Relaxed structures from a DFT study of Ta on Sb's site in Sb2Se3 (Pnma)

They can include metastable forms and reference structures, such as a clean host or a free molecule. Learned potentials proposed many of the starting structures, and made any amorphous part.

A periodic cell (Sb23Se36Ta, charge +2), relaxed in r2SCAN+rVV10 with forces of up to 0.13 eV/Å left:
60
Lattice="0 0 -11.609 0 -11.9659 0 -12.0115 0 0" pbc="T T T"
Sb -4.309 -8.948 -11.151
Sb -4.301 -4.953 -11.155
Sb -4.298 -0.966 -11.164
Se -10.562 -5.019 -10.952
Se -10.77 -0.847 -10.852
Se -10.708 -9.183 -10.829
Se -6.673 -8.95 -10.091
Se -6.656 -4.967 -10.052
Se -6.666 -0.986 -10.102
Sb -11.76 -7.023 -9.527
Sb -11.764 -2.994 -9.521
Se -3.454 -10.942 -9.388
Se -3.461 -6.968 -9.36
Se -3.45 -2.959 -9.37
Ta -11.171 -11 -9.19
Se -9.101 -10.999 -8.065
Se -9.488 -6.993 -8.133
Se -9.493 -3.024 -8.135
Sb -5.576 -10.926 -7.751
Sb -5.625 -6.94 -7.798
Sb -5.614 -2.943 -7.798
Se -0.434 -9.235 -7.627
Se -0.436 -0.773 -7.612
Se -0.587 -5.012 -7.401
Se -4.461 -8.93 -6.385
Se -4.504 -4.936 -6.406
Se -4.452 -0.949 -6.389
Sb -10.198 -5.022 -6.313
Sb -10.208 -8.879 -6.209
Sb -10.198 -1.159 -6.212
Sb -1.744 -10.964 -5.358
Sb -1.776 -6.92 -5.376
Sb -1.789 -3.07 -5.364
Se -7.601 -7.039 -5.199
Se -7.605 -2.972 -5.21
Se -7.546 -10.988 -5.107
Se -11.316 -7.027 -4.494
Se -11.332 -2.98 -4.473
Se -11.356 -10.982 -4.362
Sb -6.42 -8.991 -3.756
Sb -6.496 -5.007 -3.802
Sb -6.423 -1.016 -3.773
Se -2.489 -8.938 -3.622
Se -2.388 -4.995 -3.619
Se -2.508 -1.031 -3.625
Se -8.613 -8.958 -2.208
Se -8.634 -4.969 -2.221
Se -8.608 -1.003 -2.205
Sb -0.383 -9.025 -1.973
Sb -0.37 -0.954 -2.028
Sb -0.131 -4.989 -1.711
Se -5.427 -10.956 -1.488
Se -5.434 -6.927 -1.502
Se -5.426 -3.013 -1.481
Se -1.677 -10.98 -0.779
Se -1.559 -6.952 -0.675
Se -1.546 -3.005 -0.703
Sb -7.8 -10.971 -0.426
Sb -7.791 -6.979 -0.416
Sb -7.79 -2.977 -0.399

A periodic cell (Sb23Se36Ta), relaxed in r2SCAN+rVV10 with forces of up to 0.22 eV/Å left:
60
Lattice="0 0 -11.609 0 -11.9659 0 -12.0115 0 0" pbc="T T T"
Sb -4.273 -8.969 -11.158
Se -10.321 -5.101 -11.214
Sb -4.218 -4.956 -11.133
Sb -4.261 -0.958 -11.148
Se -10.384 -9.126 -10.984
Se -10.322 -1.125 -10.996
Se -6.653 -8.96 -10.103
Se -6.612 -5.014 -10.118
Se -6.639 -1.022 -10.093
Ta -11.343 -11.198 -10.024
Sb -11.927 -6.593 -9.781
Sb -11.91 -3.48 -9.828
Se -3.543 -10.94 -9.333
Se -3.43 -6.986 -9.339
Se -3.448 -2.997 -9.342
Se -9.54 -10.793 -8.151
Se -9.614 -3.141 -8.107
Se -0.642 -0.517 -8.139
Se -9.721 -6.835 -7.981
Sb -5.706 -10.949 -7.773
Sb -5.605 -6.954 -7.779
Sb -5.639 -2.961 -7.76
Se -0.812 -8.883 -7.106
Se -0.793 -4.917 -6.87
Sb -10.471 -0.909 -6.731
Se -4.471 -8.966 -6.405
Se -4.436 -4.948 -6.403
Se -4.461 -0.953 -6.439
Sb -10.397 -8.897 -6.191
Sb -10.266 -4.927 -6.201
Se -7.589 -11.036 -5.191
Sb -1.833 -10.846 -5.175
Se -7.523 -7.036 -5.204
Sb -1.764 -7.004 -5.239
Se -7.529 -3.016 -5.21
Sb -1.898 -3.036 -5.072
Se -11.396 -11.008 -4.332
Se -11.405 -7.057 -4.086
Se -11.491 -2.817 -4.107
Sb -6.341 -5.018 -3.862
Sb -6.355 -1.019 -3.857
Sb -6.369 -9.036 -3.844
Se -2.587 -4.919 -3.369
Se -2.505 -9.069 -3.322
Se -2.589 -0.864 -3.243
Se -8.532 -8.995 -2.267
Se -8.506 -4.99 -2.297
Se -8.509 -1.022 -2.262
Sb -0.285 -1 -2.059
Sb -0.24 -4.941 -2.017
Sb -0.196 -8.995 -1.818
Se -5.32 -10.974 -1.497
Se -5.319 -6.992 -1.549
Se -5.298 -3.009 -1.511
Se -1.487 -6.936 -0.647
Se -1.46 -3.012 -0.58
Sb -7.738 -10.971 -0.468
Sb -7.693 -6.99 -0.486
Sb -7.678 -3.013 -0.48
Se -1.272 -10.966 -0.113

A periodic cell (Sb23Se36Ta, atomic moments summing to 1.2 μB), relaxed in r2SCAN+rVV10:
60
Lattice="0 0 -11.609 0 -11.9659 0 -12.0115 0 0" pbc="T T T"
Sb -4.312 -4.945 -11.164
Sb -4.304 -8.946 -11.129
Se -10.498 -5.03 -11.063
Sb -4.295 -0.949 -11.127
Se -10.532 -1.041 -10.969
Se -10.524 -8.99 -10.893
Se -6.691 -8.944 -10.087
Se -6.671 -4.962 -10.089
Se -6.679 -0.981 -10.098
Ta -11.625 -11.015 -9.68
Sb -11.748 -6.973 -9.552
Sb -11.739 -2.987 -9.618
Se -3.475 -2.958 -9.355
Se -3.573 -10.932 -9.308
Se -3.48 -6.956 -9.349
Se -9.411 -11.039 -8.248
Se -9.525 -3.109 -8.154
Se -9.518 -6.907 -8.122
Se -0.502 -9.234 -7.795
Sb -5.649 -6.936 -7.769
Sb -5.653 -2.927 -7.768
Se -0.519 -0.79 -7.819
Sb -5.737 -10.917 -7.745
Se -0.707 -4.983 -7.219
Sb -10.224 -9.1 -6.467
Sb -10.22 -1.013 -6.476
Se -4.518 -8.936 -6.389
Se -4.489 -4.92 -6.411
Se -4.508 -0.925 -6.389
Sb -10.293 -5.047 -6.22
Sb -1.74 -3.083 -5.259
Sb -1.78 -10.959 -5.175
Se -7.596 -6.996 -5.191
Sb -1.75 -7.016 -5.244
Se -7.592 -2.998 -5.197
Se -7.613 -10.981 -5.144
Se -11.301 -11.001 -4.494
Se -11.306 -7.132 -4.479
Se -11.356 -2.906 -4.347
Sb -6.423 -8.982 -3.815
Sb -6.401 -4.997 -3.843
Sb -6.41 -1.013 -3.836
Se -2.434 -5.042 -3.557
Se -2.444 -9.06 -3.403
Se -2.472 -0.882 -3.401
Se -8.567 -4.968 -2.262
Se -8.595 -8.953 -2.234
Se -8.58 -0.993 -2.239
Sb -0.196 -1.014 -1.933
Sb -0.097 -5.001 -1.798
Sb -0.192 -8.983 -1.68
Se -5.408 -10.941 -1.487
Se -5.397 -6.955 -1.489
Se -5.39 -2.974 -1.495
Se -1.529 -6.936 -0.654
Se -1.503 -3.012 -0.747
Sb -7.787 -10.963 -0.439
Sb -7.788 -6.959 -0.437
Sb -7.781 -2.981 -0.438
Se -1.307 -10.934 -0.104

A periodic cell (Sb23Se36Ta, charge -2), relaxed in r2SCAN+rVV10 with forces of up to 0.13 eV/Å left:
60
Lattice="0 0 -11.609 0 -11.9659 0 -12.0115 0 0" pbc="T T T"
Sb -4.271 -8.942 -11.157
Se -10.283 -5.123 -11.197
Se -10.419 -9.012 -11.11
Sb -4.223 -4.96 -11.149
Sb -4.233 -0.949 -11.144
Se -10.214 -1.155 -11.021
Se -6.673 -8.961 -10.107
Se -6.624 -5.006 -10.136
Se -6.627 -1.024 -10.117
Ta -11.119 -11.179 -10.015
Sb -11.871 -3.488 -9.854
Sb -11.909 -6.607 -9.808
Se -3.598 -10.908 -9.336
Se -3.497 -6.974 -9.324
Se -3.478 -3 -9.335
Se -0.691 -0.451 -8.5
Se -9.473 -10.732 -8.169
Se -9.67 -6.883 -7.969
Se -9.712 -3.196 -7.991
Sb -5.768 -10.933 -7.788
Sb -5.684 -6.93 -7.761
Sb -5.658 -2.949 -7.747
Se -0.824 -8.876 -7.115
Se -0.755 -4.886 -6.86
Sb -11.027 -1.218 -6.591
Se -4.452 -0.941 -6.464
Se -4.516 -8.961 -6.442
Se -4.445 -4.956 -6.423
Sb -10.412 -8.994 -6.299
Sb -10.249 -5.06 -6.149
Sb -1.401 -2.67 -5.417
Se -7.566 -11.043 -5.171
Se -7.505 -7.026 -5.171
Se -7.496 -3.028 -5.192
Sb -1.875 -10.786 -5.082
Sb -1.844 -6.869 -5.119
Se -11.43 -11.054 -4.353
Se -11.458 -7.053 -4.059
Sb -6.303 -1.03 -3.866
Sb -6.327 -9.053 -3.848
Sb -6.288 -5.025 -3.846
Se -11.333 -2.975 -3.846
Se -2.63 -4.913 -3.401
Se -2.593 -8.995 -3.3
Se -2.54 -0.851 -3.263
Se -8.505 -9.007 -2.289
Se -8.478 -4.992 -2.306
Se -8.46 -1.008 -2.279
Sb -0.385 -4.97 -2.116
Sb -0.294 -0.984 -1.964
Sb -0.24 -9.04 -1.703
Se -5.309 -10.967 -1.509
Se -5.315 -6.97 -1.539
Se -5.274 -2.999 -1.516
Se -1.492 -2.969 -0.561
Sb -7.734 -10.971 -0.469
Se -1.53 -7.066 -0.526
Sb -7.705 -7.004 -0.498
Sb -7.663 -3.007 -0.498
Se -1.215 -10.987 -0.013

A periodic cell (Sb23Se36Ta, charge -1, atomic moments summing to 0.6 μB), relaxed in r2SCAN+rVV10 with forces of up to 0.14 eV/Å left:
60
Lattice="0 0 -11.609 0 -11.9659 0 -12.0115 0 0" pbc="T T T"
Sb -4.279 -8.971 -11.181
Se -10.308 -5.139 -11.224
Sb -4.261 -0.955 -11.164
Sb -4.229 -4.959 -11.141
Se -10.329 -1.196 -11.056
Se -10.45 -9.108 -10.975
Se -6.666 -8.968 -10.122
Se -6.626 -5.011 -10.125
Se -6.644 -1.022 -10.112
Ta -11.35 -11.294 -10.007
Sb -11.932 -6.59 -9.764
Sb -11.842 -3.481 -9.794
Se -3.466 -2.998 -9.352
Se -3.562 -10.941 -9.344
Se -3.459 -6.986 -9.349
Se -9.549 -10.78 -8.155
Se -0.58 -0.588 -8.16
Se -9.606 -3.159 -8.106
Se -9.729 -6.829 -7.98
Sb -5.722 -10.943 -7.777
Sb -5.64 -6.957 -7.786
Sb -5.655 -2.953 -7.772
Se -0.812 -8.901 -7.118
Se -0.795 -4.855 -6.898
Sb -10.38 -0.899 -6.676
Se -4.461 -0.949 -6.456
Se -4.489 -8.965 -6.417
Se -4.46 -4.954 -6.423
Sb -10.404 -8.895 -6.2
Sb -10.289 -4.953 -6.167
Se -7.578 -11.033 -5.178
Se -7.53 -7.029 -5.211
Sb -1.759 -6.998 -5.25
Se -7.537 -3.016 -5.213
Sb -1.815 -10.862 -5.111
Sb -1.834 -3.012 -5.058
Se -11.365 -11.017 -4.339
Se -11.388 -7.017 -4.171
Se -11.451 -2.801 -4.079
Sb -6.338 -5.02 -3.873
Sb -6.35 -1.028 -3.865
Sb -6.358 -9.028 -3.842
Se -2.595 -4.909 -3.385
Se -2.478 -9.034 -3.334
Se -2.6 -0.853 -3.219
Se -8.54 -8.999 -2.28
Se -8.505 -4.993 -2.312
Se -8.505 -1.015 -2.277
Sb -0.244 -4.926 -2.014
Sb -0.29 -0.958 -2.001
Sb -0.12 -8.989 -1.68
Se -5.364 -10.97 -1.495
Se -5.328 -6.991 -1.549
Se -5.304 -3.009 -1.52
Se -1.488 -6.918 -0.637
Se -1.453 -3.002 -0.577
Sb -7.796 -10.963 -0.455
Sb -7.716 -6.997 -0.492
Sb -7.688 -3.007 -0.492
Se -1.272 -10.968 -0.087

A periodic cell (Sb23Se36Ta, charge +1, atomic moments summing to 0.6 μB), relaxed in r2SCAN+rVV10 with forces of up to 0.13 eV/Å left:
60
Lattice="0 0 -11.609 0 -11.9659 0 -12.0115 0 0" pbc="T T T"
Sb -4.287 -0.954 -11.153
Sb -4.3 -8.946 -11.145
Sb -4.273 -4.94 -11.132
Se -10.507 -5.021 -11.009
Se -10.702 -9.171 -10.861
Se -10.758 -0.854 -10.86
Se -6.666 -8.945 -10.078
Se -6.641 -4.966 -10.05
Se -6.657 -0.982 -10.085
Sb -11.741 -7.026 -9.612
Sb -11.771 -3.033 -9.618
Se -3.452 -10.935 -9.368
Se -3.454 -6.965 -9.344
Se -3.454 -2.953 -9.345
Ta -11.171 -11.003 -9.194
Se -9.087 -10.99 -8.057
Se -9.507 -6.978 -8.125
Se -9.522 -3.06 -8.14
Sb -5.624 -6.94 -7.788
Sb -5.629 -2.931 -7.777
Sb -5.582 -10.92 -7.739
Se -0.466 -9.224 -7.62
Se -0.47 -0.792 -7.618
Se -0.626 -5.004 -7.304
Se -4.456 -8.924 -6.381
Se -4.497 -4.93 -6.399
Se -4.454 -0.945 -6.381
Sb -10.22 -5.023 -6.301
Sb -10.234 -1.158 -6.267
Sb -10.239 -8.905 -6.247
Sb -1.738 -10.966 -5.378
Sb -1.76 -6.902 -5.378
Sb -1.773 -3.085 -5.361
Se -7.583 -7.031 -5.181
Se -7.589 -2.976 -5.19
Se -7.535 -10.986 -5.093
Se -11.326 -7.054 -4.46
Se -11.352 -10.993 -4.37
Se -11.33 -2.959 -4.446
Sb -6.457 -5.007 -3.812
Sb -6.411 -1.016 -3.758
Sb -6.403 -8.989 -3.747
Se -2.483 -8.958 -3.614
Se -2.4 -4.996 -3.603
Se -2.498 -1.03 -3.606
Se -8.593 -8.956 -2.2
Se -8.596 -4.965 -2.219
Se -8.594 -1 -2.192
Sb -0.374 -9.026 -1.98
Sb -0.365 -0.927 -2.027
Sb -0.143 -4.991 -1.758
Se -5.426 -10.953 -1.458
Se -5.411 -6.929 -1.483
Se -5.408 -3 -1.457
Se -1.659 -10.975 -0.737
Se -1.541 -6.955 -0.675
Se -1.518 -3.019 -0.682
Sb -7.809 -10.964 -0.404
Sb -7.776 -6.971 -0.406
Sb -7.781 -2.982 -0.385

A periodic cell (Sb23Se36Ta, charge -3, atomic moments summing to 0.6 μB), relaxed in r2SCAN+rVV10 with forces of up to 0.11 eV/Å left:
60
Lattice="0 0 -11.609 0 -11.9659 0 -12.0115 0 0" pbc="T T T"
Sb -4.258 -8.947 -11.164
Se -10.315 -5.141 -11.212
Sb -4.238 -0.936 -11.158
Se -10.425 -8.994 -11.088
Sb -4.232 -4.956 -11.139
Se -10.267 -1.22 -11.074
Ta -11.18 -11.242 -10.059
Se -6.677 -8.969 -10.105
Se -6.641 -5.006 -10.134
Se -6.635 -1.019 -10.122
Sb -11.969 -6.621 -9.839
Sb -11.878 -3.507 -9.844
Se -3.581 -10.918 -9.336
Se -3.518 -6.98 -9.316
Se -3.492 -2.995 -9.335
Se -0.604 -0.439 -8.393
Se -9.45 -10.724 -8.239
Se -9.66 -3.185 -8.088
Se -9.646 -6.896 -8.003
Sb -5.764 -10.938 -7.789
Sb -5.711 -6.934 -7.76
Sb -5.672 -2.951 -7.744
Se -0.781 -8.889 -7.159
Se -0.721 -4.826 -6.882
Se -4.525 -8.956 -6.452
Sb -10.861 -1.186 -6.514
Se -4.45 -0.95 -6.466
Sb -10.359 -9.043 -6.384
Se -4.466 -4.956 -6.428
Sb -10.197 -5.05 -6.223
Sb -1.281 -2.607 -5.43
Se -7.563 -11.043 -5.172
Se -7.519 -7.033 -5.155
Se -7.506 -3.019 -5.175
Sb -1.834 -10.779 -5.09
Sb -1.811 -6.882 -5.132
Se -11.393 -11.092 -4.343
Se -11.426 -6.996 -4.115
Sb -6.308 -1.024 -3.857
Sb -6.324 -9.054 -3.836
Sb -6.297 -5.03 -3.835
Se -11.328 -3.011 -3.747
Se -2.626 -4.933 -3.439
Se -2.559 -8.98 -3.331
Se -2.541 -0.822 -3.273
Se -8.511 -9.004 -2.285
Se -8.491 -4.997 -2.302
Se -8.468 -1.007 -2.275
Sb -0.403 -4.972 -2.117
Sb -0.309 -0.989 -1.949
Sb -0.144 -9.007 -1.642
Se -5.34 -10.967 -1.488
Se -5.329 -6.975 -1.538
Se -5.292 -3.004 -1.512
Se -1.527 -2.976 -0.556
Se -1.573 -7.098 -0.485
Sb -7.721 -7.012 -0.472
Sb -7.687 -3.005 -0.493
Sb -7.787 -10.968 -0.44
Se -1.212 -10.96 -0.051

A periodic cell (Sb23Se36Ta, charge +2), relaxed in r2SCAN+rVV10 with forces of up to 0.18 eV/Å left:
60
Lattice="0 0 -11.609 0 -11.9659 0 -12.0115 0 0" pbc="T T T"
Sb -4.309 -4.968 -11.242
Sb -4.177 -8.909 -11.09
Sb -4.183 -1.027 -11.065
Se -10.443 -9.026 -10.981
Se -10.487 -5.033 -11.007
Se -10.473 -1.04 -10.977
Se -6.749 -9.18 -10.384
Se -6.753 -0.773 -10.365
Se -6.707 -4.996 -10.167
Sb -11.67 -10.996 -9.654
Sb -11.639 -7.025 -9.629
Sb -11.667 -3.024 -9.63
Se -3.496 -10.965 -9.288
Se -3.562 -7.013 -9.325
Se -3.587 -2.952 -9.308
Se -9.518 -3.01 -8.05
Se -9.523 -10.983 -8.038
Se -9.495 -6.991 -8.044
Sb -5.722 -10.942 -7.742
Sb -5.763 -6.963 -7.721
Sb -5.793 -2.984 -7.716
Se -0.657 -8.964 -7.285
Se -0.652 -4.989 -7.292
Se -0.664 -1.006 -7.292
Se -4.521 -4.962 -6.508
Se -4.526 -8.949 -6.393
Se -4.559 -0.975 -6.391
Sb -10.293 -8.994 -6.251
Sb -10.3 -1.013 -6.252
Sb -10.291 -5.003 -6.247
Sb -1.731 -6.965 -5.354
Sb -1.735 -2.971 -5.352
Sb -1.726 -10.953 -5.35
Se -7.575 -10.983 -5.214
Se -7.554 -6.993 -5.125
Se -7.578 -3.008 -5.149
Se -11.365 -10.972 -4.307
Se -11.386 -6.965 -4.282
Se -11.383 -3.011 -4.292
Sb -6.321 -9.001 -3.926
Sb -6.34 -1.007 -3.939
Sb -6.357 -4.99 -3.725
Se -2.48 -8.958 -3.552
Se -2.572 -4.972 -3.555
Se -2.49 -0.988 -3.553
Se -8.551 -4.976 -2.231
Se -8.389 -9.22 -2.086
Se -8.402 -0.763 -2.059
Sb -0.333 -8.934 -1.961
Sb -0.435 -4.957 -1.977
Sb -0.34 -0.975 -1.953
Se -5.093 -10.98 -1.748
Se -5.339 -6.958 -1.486
Se -5.351 -3.008 -1.487
Ta -7.178 -10.967 -0.658
Se -1.499 -10.928 -0.598
Se -1.572 -6.974 -0.593
Se -1.584 -2.921 -0.594
Sb -7.743 -6.974 -0.432
Sb -7.748 -2.992 -0.432

A periodic cell (Sb23Se36Ta), relaxed in r2SCAN+rVV10 with forces of up to 0.11 eV/Å left:
60
Lattice="0 0 -11.609 0 -11.9659 0 -12.0115 0 0" pbc="T T T"
Sb -4.338 -4.664 -11.257
Sb -4.178 -8.671 -11.217
Sb -4.327 -0.664 -11.211
Se -10.449 -1.509 -11.029
Se -10.513 -5.484 -10.916
Se -6.703 -8.904 -10.357
Se -6.884 -0.569 -10.357
Se -6.722 -4.774 -10.157
Sb -11.677 -3.39 -9.77
Sb -11.507 -10.664 -9.705
Se -3.514 -10.749 -9.391
Sb -11.813 -7.485 -9.416
Se -3.534 -6.776 -9.417
Se -3.621 -2.659 -9.415
Se -9.492 -11.038 -7.951
Se -9.587 -7.258 -7.988
Se -9.559 -3.212 -8.012
Sb -5.708 -6.749 -7.817
Sb -5.751 -2.753 -7.752
Sb -5.678 -10.727 -7.726
Se -0.723 -5.165 -7.153
Se -0.721 -1.155 -7.22
Se -0.678 -9.144 -7.069
Se -4.424 -8.726 -6.513
Se -4.495 -4.732 -6.548
Se -4.482 -0.759 -6.426
Sb -10.341 -1.208 -6.267
Sb -10.33 -5.161 -6.214
Sb -10.266 -9.174 -6.09
Sb -1.759 -7.129 -5.27
Sb -1.733 -3.14 -5.27
Sb -1.74 -11.251 -5.245
Se -7.439 -10.75 -5.182
Se -7.487 -6.789 -5.193
Se -7.526 -2.758 -5.139
Se -11.365 -11.18 -4.181
Se -11.35 -3.171 -4.231
Se -11.419 -7.115 -4.143
Sb -6.212 -8.739 -3.894
Sb -6.372 -4.768 -3.754
Sb -6.288 -0.802 -3.795
Se -2.554 -9.152 -3.487
Se -2.546 -5.117 -3.44
Se -2.467 -1.174 -3.416
Se -8.322 -8.867 -2.283
Se -8.586 -4.787 -2.269
Sb -0.37 -9.15 -2.072
Se -8.443 -0.613 -2.136
Sb -0.359 -5.17 -1.919
Sb -0.224 -1.167 -1.786
Se -5.323 -10.694 -1.646
Se -5.354 -2.784 -1.565
Se -5.329 -6.714 -1.521
Se -1.447 -11.091 -0.499
Ta -7.53 -10.697 -0.477
Se -1.494 -7.196 -0.544
Sb -7.75 -6.76 -0.486
Se -1.54 -3.148 -0.529
Sb -7.836 -2.733 -0.487
Se -9.889 -9.921 -0.021

A periodic cell (Sb23Se36Ta, charge -2), relaxed in r2SCAN+rVV10:
60
Lattice="0 0 -11.609 0 -11.9659 0 -12.0115 0 0" pbc="T T T"
Se -10.425 -8.87 -11.13
Se -10.445 -5.051 -11.072
Sb -4.305 -5.008 -11.11
Sb -4.143 -8.966 -10.997
Se -10.624 -1.075 -10.947
Sb -3.214 -0.908 -10.735
Se -6.764 -9.205 -10.494
Se -6.756 -0.735 -10.462
Se -6.707 -4.833 -10.189
Sb -0.662 -11.544 -9.979
Sb -11.728 -7.056 -9.89
Sb -11.741 -3.125 -9.8
Se -3.7 -7.011 -9.331
Se -3.535 -10.779 -9.107
Se -3.352 -2.995 -9.094
Se -9.507 -10.912 -8.099
Se -9.568 -6.998 -8.117
Se -9.55 -3.036 -8.135
Sb -6.803 -10.346 -7.564
Sb -5.654 -2.955 -7.557
Se -0.675 -9.004 -7.265
Sb -6.243 -7.372 -7.332
Se -0.702 -5.009 -7.264
Se -0.638 -1.03 -7.287
Sb -10.293 -5.029 -6.358
Se -4.547 -4.951 -6.405
Sb -10.226 -1.022 -6.356
Sb -10.259 -8.995 -6.334
Se -4.47 -8.865 -6.203
Se -4.509 -0.993 -6.247
Sb -1.756 -7.11 -5.442
Sb -1.847 -3.075 -5.404
Sb -1.695 -10.974 -5.335
Se -7.59 -10.878 -5.061
Se -7.582 -2.973 -5.149
Se -7.621 -7.08 -5.045
Se -11.299 -11.02 -4.342
Se -11.382 -6.934 -4.312
Se -11.411 -3.021 -4.315
Sb -6.141 -1.041 -4.089
Sb -6.144 -8.947 -3.759
Se -2.571 -5.016 -3.571
Sb -6.288 -4.89 -3.636
Se -2.426 -1.035 -3.551
Se -2.34 -8.991 -3.526
Se -8.563 -5.005 -2.288
Sb -0.334 -5.011 -2.191
Sb -0.177 -1.106 -2.162
Se -8.322 -9.144 -2.08
Se -8.443 -0.659 -2.108
Sb -0.026 -8.857 -1.967
Se -5.043 -11.055 -1.82
Se -5.351 -2.986 -1.686
Se -5.324 -6.884 -1.502
Se -1.43 -10.879 -0.872
Ta -7.117 -11.078 -0.686
Se -1.484 -6.997 -0.701
Se -1.468 -2.992 -0.695
Sb -7.789 -6.952 -0.485
Sb -7.621 -2.8 -0.424

A periodic cell (Sb23Se36Ta, charge +1, atomic moments summing to 0.6 μB), relaxed in r2SCAN+rVV10 with forces of up to 0.16 eV/Å left:
60
Lattice="0 0 -11.609 0 -11.9659 0 -12.0115 0 0" pbc="T T T"
Sb -4.314 -4.946 -11.214
Sb -4.19 -8.891 -11.097
Sb -4.199 -1.011 -11.066
Se -10.445 -9.031 -10.969
Se -10.488 -5.036 -10.999
Se -10.471 -1.052 -10.961
Se -6.753 -9.168 -10.394
Se -6.757 -0.777 -10.372
Se -6.7 -4.989 -10.147
Sb -11.686 -11.005 -9.656
Sb -11.663 -7.033 -9.644
Sb -11.696 -3.033 -9.649
Se -3.484 -10.951 -9.302
Se -3.546 -7.017 -9.324
Se -3.571 -2.931 -9.301
Se -9.512 -6.992 -8.052
Se -9.536 -3.014 -8.056
Se -9.532 -10.987 -8.04
Sb -5.686 -10.933 -7.716
Sb -5.736 -6.968 -7.693
Sb -5.771 -2.996 -7.678
Se -0.664 -8.969 -7.286
Se -0.666 -4.995 -7.287
Se -0.672 -1.009 -7.288
Se -4.509 -4.97 -6.489
Se -4.499 -8.949 -6.387
Se -4.534 -0.99 -6.384
Sb -10.295 -8.995 -6.26
Sb -10.295 -5 -6.258
Sb -10.304 -1.019 -6.258
Sb -1.737 -10.958 -5.332
Sb -1.735 -6.97 -5.346
Sb -1.743 -2.979 -5.348
Se -7.574 -10.978 -5.22
Se -7.582 -3.015 -5.159
Se -7.557 -6.996 -5.144
Se -11.368 -10.971 -4.293
Se -11.386 -6.965 -4.276
Se -11.384 -3.013 -4.287
Sb -6.324 -1.008 -3.967
Sb -6.319 -9.01 -3.946
Sb -6.367 -4.996 -3.762
Se -2.471 -8.962 -3.536
Se -2.563 -4.975 -3.545
Se -2.473 -0.994 -3.54
Se -8.555 -4.973 -2.266
Se -8.374 -9.21 -2.091
Se -8.394 -0.768 -2.072
Sb -0.3 -8.935 -1.973
Sb -0.406 -4.959 -1.984
Sb -0.301 -0.975 -1.967
Se -5.054 -10.98 -1.767
Se -5.324 -6.945 -1.485
Se -5.344 -3.01 -1.482
Ta -7.141 -10.969 -0.671
Se -1.47 -10.933 -0.611
Se -1.552 -6.976 -0.604
Se -1.559 -2.923 -0.604
Sb -7.731 -6.973 -0.455
Sb -7.75 -2.981 -0.46

A periodic cell (Sb23Se36Ta, charge +2), relaxed in r2SCAN+rVV10:
60
Lattice="0 0 -11.609 0 -11.9659 0 -12.0115 0 0" pbc="T T T"
Sb -4.374 -9.029 -11.266
Sb -4.313 -4.948 -11.197
Sb -4.389 -0.876 -11.239
Se -10.124 -9.355 -11.135
Se -10.179 -0.761 -11.089
Se -10.428 -5.026 -10.923
Se -6.857 -9.135 -10.316
Se -6.877 -0.813 -10.301
Se -6.723 -4.967 -10.183
Sb -11.524 -11 -9.567
Se -3.603 -7.033 -9.451
Sb -11.488 -3.063 -9.471
Se -3.543 -10.944 -9.408
Sb -11.514 -6.94 -9.427
Se -3.619 -2.892 -9.427
Se -9.435 -10.989 -7.954
Se -9.32 -7.067 -8.016
Se -9.328 -2.966 -8.01
Sb -5.649 -10.919 -7.697
Sb -5.665 -6.961 -7.744
Sb -5.684 -2.936 -7.716
Se -0.426 -5.023 -7.631
Se -0.553 -8.965 -7.267
Se -0.549 -1.029 -7.291
Se -4.476 -4.939 -6.478
Se -4.445 -8.925 -6.414
Se -4.453 -0.943 -6.408
Sb -10.185 -9.006 -6.152
Sb -10.115 -5.023 -6.23
Sb -10.193 -1.028 -6.162
Sb -1.646 -10.983 -5.453
Sb -1.718 -7.009 -5.266
Se -7.504 -10.958 -5.185
Sb -1.738 -2.972 -5.238
Se -7.535 -7.013 -5.106
Se -7.537 -2.947 -5.104
Se -11.308 -6.924 -4.36
Se -11.309 -3.086 -4.372
Se -11.318 -10.986 -4.318
Sb -6.383 -4.986 -3.766
Sb -6.361 -9.022 -3.715
Sb -6.364 -0.939 -3.726
Se -2.442 -8.969 -3.576
Se -2.437 -1.01 -3.564
Se -2.471 -4.987 -3.472
Se -8.587 -4.982 -2.268
Se -8.543 -9.122 -2.162
Se -8.552 -0.824 -2.152
Sb -0.286 -8.972 -1.976
Sb -0.253 -0.981 -1.958
Sb -0.291 -4.969 -1.874
Se -5.422 -6.964 -1.52
Se -5.424 -2.973 -1.53
Se -5.726 -10.952 -1.41
Se -1.492 -10.963 -0.675
Se -1.448 -7.008 -0.572
Se -1.436 -2.921 -0.57
Sb -7.801 -6.973 -0.452
Sb -7.795 -3.028 -0.454
Ta -8.128 -10.987 -0.252
